DFT results

hexagonal BaTcO3; r²SCAN; cell volume per atom: 13.6 A^3/atom
Li2PbSiO4 (I-42m); r²SCAN; cell volume per atom: 11.5 A^3/atom
Fe3Co5 (Cmmm); r²SCAN; bulk modulus: 199 GPa
Ti6O (P-31c); r²SCAN; formation energy from the elements: -0.89 eV/atom
CuGa2AsSe2 (I-4m2); r2SCAN+rVV10; bulk modulus: 73 GPa
Mn2Al13 (P-1), (011) slab; r²SCAN; surface energy per unit area: 1.17 J m-2
Sr2Mn2O5 (Pbam); HSE06; cell volume per atom: 12.5 A^3/atom; vs expt.: volume 12.58 Å³/atom (diffraction)
GaHf3N2 (R3m); r²SCAN; formation energy from the elements: -1.31 eV/atom
BaMn2Fe4O11 (Cc); derived from the RPA on the spins' coupling (on r2SCAN+U's orbitals); RPA stabilization energy of the lowest antiferro- or ferrimagnetic order over FM: 156 meV per magnetic atom
LiScF4 (Pbcn); r²SCAN; shear modulus G: 43 GPa; E: 108 GPa
CdAl2O(BO3)2 (R32), (10-14) slab; r²SCAN; surface energy per unit area: 0.75 J m-2
Tl4SiS4 (Cc); r²SCAN; density: 6.34 g/cm3; signed distance to the hull of all other phases (positive above): -27 meV per atom; cohesive energy per atom: 3.40 eV/atom; vs expt.: Tl4SiS4 (monoclinic): density 6.59 g/cm³ (calculated from lattice parameters, X-ray)
Cu2CdGeTe2S2 (C2); a photovoltaic cell's simulation (drift-diffusion, with HSE06's gap and AMSET on r2SCAN's bands); PCE under the lamp: 8 %; PV cell fill factor in lamplight: 60 %; short-circuit current density Jsc normalized to lamp irradiance: 426 mA/W; Voc under lamp light: 0.31 V
Ag3GeTe4 (I-42m); r2SCAN+rVV10; cell volume per atom: 30.5 A^3/atom
Ti3V (Fm-3m); r²SCAN; theoretical VBM–CBM gap: 0.00 eV
Fe2BeSi (I4/mmm); r²SCAN; formation energy from the elements: -0.17 eV/atom
HgBiSb (C2/m), (100) slab; r2SCAN+rVV10; work function φ: 4.16 eV
CaNi4P3 (P4/mmm), (102) surface, no spin; r²SCAN; surface energy per unit area: 0.97 J m-2
Ta2BeSi (P21/m), (100) surface; r²SCAN; surface energy per unit area: 2.81 J m-2
Y3ZnIn2 (P-3m1); r²SCAN; magnetic moment per atom: 0.00 Bohr magnetons per atom
InAlO3 (P6_3/mmc); HSE06; theoretical VBM–CBM gap: 4.05 eV
Ni4(PO4)3 (I-42d); r2SCAN+U (remark: the magnetic order is undecided); largest site-resolved magnetic moment: 1.70 μ_B; net magnetization: 0.42 T; magnitude of the spin polarisation P at the Fermi energy: 100 %; energy of the lowest non-ferromagnetic order relative to the ferromagnetic state: 2 meV per magnetic atom
xenotime YPO4; G0W0 with the Bethe-Salpeter equation (from r2SCAN); theoretical optical bandgap at the G0W0/BSE level: 8.14 eV; energy of the lowest-lying direct excitonic state at the G₀W₀+BSE level: 8.18 eV; theoretical exciton binding energy included in the optical gap: 1.11 eV; vs expt.: optical gap 8.55 eV (powder, 7 K, exciton peak in VUV luminescence excitation spectrum)
xenotime-type ScAsO4, (100) slab; r²SCAN; surface energy per unit area: 0.69 J m-2
Ag2CdSiTeS3 (Cm); a photovoltaic cell's simulation (drift-diffusion, with HSE06's gap and AMSET on r2SCAN's bands); PCE under the lamp: 15.6 %; PV cell fill factor in lamplight: 71 %; short-circuit current density Jsc normalized to lamp irradiance: 374 mA/W; Voc under lamp light: 0.59 V
CaMn16O32 (Pm); r2SCAN+U; magnetic moment per atom: 0.00 Bohr magnetons per atom
Zn2Mn3O8 (P63mc); r2SCAN+U; magnetic moment per atom: 0.69 Bohr magnetons per atom
ZnGaAsS (R3m); r²SCAN; formation energy from the elements: -0.68 eV/atom
V2O3(SeO4)2 (C2/c); r2SCAN+rVV10; density: 3.84 g/cm3; signed distance to the hull of all other phases (positive above): 25 meV per atom; cohesive energy per atom: 4.58 eV/atom
SrCaGe (Pnma), temperature: 300; r²SCAN; largest principal value of the r2SCAN BTE lattice thermal conductivity tensor at 300 K: 1.90 W/m·K; r2SCAN-BTE orientationally averaged lattice thermal conductivity at 300 K in the isotopically pure limit: 1.86 W/m·K; four-phonon contribution to the total scattering rate of heat-carrying phonons at 300 K (BTE, r2SCAN): 10.0 %; phonon mean free path at 50% cumulative lattice thermal conductivity at 300 K (BTE, r2SCAN): 17.8 nm; r2SCAN-BTE κl ∥ a at 300 K: 1.71 W/m·K; κph(300 K) parallel to b from the Peierls–Boltzmann equation at the r²SCAN level: 1.90 W/m·K
Fe4Ni5 (I4/mmm), (001) surface; r²SCAN; work function φ: 4.44 eV
beta-Ti3Au (Pm-3n), (210) surface; r²SCAN; surface energy per unit area: 2.12 J m-2